Computed values

crystal, space group, system, functional, remark, result, experimental value
Al2Zn3Ge3N8, Cmm2, at 7.5 GPa, SevenNet-0 (machine-learned potential), -, volume 11.2 Å³/atom, -
TiSn2S3Se3, -, 2D sheet, HSE06 hybrid DFT, doubtful, electron affinity 5.62 eV, -
AlGaCu, Fmmm, -, DFT (PBEsol), -, density 6.048 g/cm³; mean distance to the nearest neighbour 2.526 Å; lattice constant a 4.868 Å; lattice constant b 8.487 Å; lattice constant c 8.519 Å; mean distance from the Ga site to its 15 nearest neighbours 2.930 Å, -
CdCoO3, R-3, -, DFT (PBEsol), "doubtful: differences from other cells or methods may come from unequal k-meshes, smearings or other settings", spin polarisation near the Fermi level -87.49 %, -
MoHf2N3, P-3m1, -, PET-MAD-S 1.6 (machine-learned potential), -, bulk modulus 244 GPa, -
InScO3, R3c, -, DFT (PBEsol), -, volume 12.1 Å³/atom, -
ilmenite-type magnesium metasilicate, -, -3% biaxial strain in the (0001) plane, PET-OMat-S (machine-learned potential), -, volume 8.6 Å³/atom, unstrained MgSiO3 (R-3): volume 8.75 Å³/atom (diffraction)
SiGe, P3m1, -, DFT (PBEsol), -, volume 21.5 Å³/atom, -
NiIrGe, P63/mmc, -, SevenNet-l3i5 (machine-learned potential), -, shear modulus (Hill average) 57.03 GPa; Young's modulus (Hill average) 158.3 GPa; elastic constant C11 327.8 GPa; elastic constant C12 199.4 GPa; elastic constant C13 183.3 GPa; elastic constant C33 328.1 GPa, -
arsenic(III) sulfide, -, "2D sheet, +1% uniaxial strain in its plane, at right angles to a shortest lattice vector", DFT (PBEsol), -, lattice constant a 4.081 Å; lattice constant b 11.51 Å; mean distance to the nearest neighbour 2.271 Å; height between the outermost atoms 2.697 Å; shortest distance from S to its first shell of neighbours 2.259 Å; longest distance from S to its first shell of neighbours 2.316 Å, -
Mo2Ni, Fm-3m, at 3 GPa, DFT-LDA, -, density of states within about 0.2 eV of the Fermi level 1.224 states/eV per atom; mean Fermi velocity 3.665 10⁵ m/s, -
Mg4CdS3Se2, R3m, -, DFT-LDA, -, hole mass (harmonic mean over directions) 0.566 m_e, -
tin monoselenide, P63/mmc, -, DFT-LDA, doubtful, density of states within about 0.2 eV of the Fermi level 0.215 states/eV per atom, -
B2 ZrRu, Pm-3m, at 5 GPa, revPBE, -, calculated band gap 0.00 eV, -
Mn3Fe3Ga2C2, P-4m2, -, DFT (PBE), -, formation energy -0.12 eV/atom, -
K3NaCrCl6, R-3m, -, HSE06 hybrid DFT, -, net magnetic moment 0.36 μB/atom, -
SnGe5, I-4m2, -, DFT (PBE), -, density of states within about 0.2 eV of the Fermi level 0.039 states/eV per atom, -
cubic perovskite lanthanum cobalt oxide, -, at 7.5 GPa, WC, -, calculated band gap 0.00 eV, "LaCoO3 (rhombohedral distorted perovskite, R-3c) at ambient pressure: band gap 0.6 eV"
MoW2O9, Cmmm, -1.2% uniaxial strain along [010], DFT (PBE), -, calculated smallest direct gap 0.962 eV, -
AlInTi6C2, P4/mmm, -, DFT (PBEsol), -, density of states within about 0.2 eV of the Fermi level 0.615 states/eV per atom, -
CrCoNaF6, P42nm, -, PBE+U, -, lattice constant a 4.869 Å; lattice constant c 9.594 Å, -
Cd6S2SeTe3, Cm, -, DFT-LDA, -, volume 28.9 Å³/atom, -
K2NiF4-type ZrBa2O4, -, -, PET-OMat-S (machine-learned potential), -, volume 17.4 Å³/atom, volume 17.16 Å³/atom (diffraction)
ZnNi, R-3m, -, DFT (PBE), -, density of states within about 0.2 eV of the Fermi level 0.701 states/eV per atom, -
3C-silicon carbide, -, -, DFT-LDA, -, volume 10.3 Å³/atom, volume 10.35 Å³/atom (diffraction)
LiNbO3-type zinc metagermanate, -, -, DFT (PBE), -, volume 10.1 Å³/atom, -
Al4P3As, Cm, -, GFN1-xTB (tight binding), -, elastic Debye temperature 438.2 K, -
AuAgCo2, P-6m2, +0.75% uniaxial strain along [1-100], EAM (force field), -, "energy relative to the unstrained cell 0.326 meV/atom; uniaxial stress, positive in tension 0.981 GPa", -
Sn2OF2, C2/m, -, LAK, -, calculated smallest direct gap 2.880 eV, -
2H-tungsten diselenide, -, -1% biaxial strain in the (0001) plane, r2SCAN+rVV10, -, volume 20.3 Å³/atom, unstrained WSe2 (P63/mmc): volume 20.15 Å³/atom (diffraction)
cadmium(II) iodide, -, "2D sheet, -0.8% biaxial strain in its plane", DFT (PBEsol), -, calculated smallest direct gap 2.636 eV, -
double perovskite BiNaCs2Br6, -, -, DFT (PBEsol), -, calculated smallest direct gap 3.175 eV, -